Crystal, Space group, Case, Method, Calculated E_g^dir [eV], experimental value
AlIn3Mg2O8, "R-3m, #166", lattice parameters set to Cd2In3AlO8 values, PBEsol, 1.734, -
CaCdK2Sb2, "P-4m2, #115", -, HSEsol, 1.240, -
Mo2SSeTe2, "R3m, #160", -1.2% equibiaxial strain in (0001), HSE06, 1.451, -
SrZnAsH, P3m1, -, revTPSS, 1.359, -
F5KZr, "Immm, #71", -, LDA, 6.016, -
rock salt FNa, "Fm-3m, #225", -, LDA (VWN), 6.149, band gap 11.5 eV
BaCaS2, R-3m, -, SOGGA11-X, 5.433, -
orthorhombic BaSi2, "Pnma, #62", -0.8% equibiaxial strain in (010), evGW@r2SCAN, 1.609, "BaSi2 (Pnma): smallest direct gap 1.39 eV (film, 500 nm, 295 K, direct absorption edge from photocurrent spectrum)"